CN [P-6m2]; DFT-PBEsol; volume 5.8 Å³ per atom
GaIn₂Zn₂Ge [P1̄], P1̄ ordering, 67% unlike pairs; PET-OMAD-S (machine-learned potential); volume 19.5 Å³ per atom
Ni₂PtGe₄ [R3̄m], +2.4% biaxial strain parallel to (0001); DFT-HSE06; volume 15.7 Å³ per atom
Ga₂TeSe [P6̄m2]; BLYP+D3(BJ) (remark: doubtful: it relaxed to a cell whose proportions differ from the given one's by over 8%); volume 27.1 Å³ per atom
Co3PdMn2 [Amm2]; DFT-PBEsol (remark: doubtful); volume 11.0 Å³ per atom
Pb₂TiBaO₆ [F4̄3m]; DFT-HSE06; volume 13.7 Å³ per atom
CBr4 [I-42m], at 3 GPa; HSE06+D3; volume 25.3 Å³ per atom; vs measured: CBr4 (C2/c) at ambient pressure: volume = 31.88 Å³/atom (diffraction)
Zn₂CdMgS₄ [R3m]; PET-OMAD-S (machine-learned potential); volume 21.4 Å³ per atom
ZrSi6C3Ge4 [Imm2]; DFT-r2SCAN; volume 16.6 Å³ per atom
Co₆MnTi [P4/mmm]; DFT-PBEsol; volume 10.5 Å³ per atom
Sc4SiGeO10 [I-4m2]; rigid-ion Morse (force field); volume 12.8 Å³ per atom
AlNiCoSi₂ [P2₁/m]; DFT-PBEsol; volume 12.3 Å³ per atom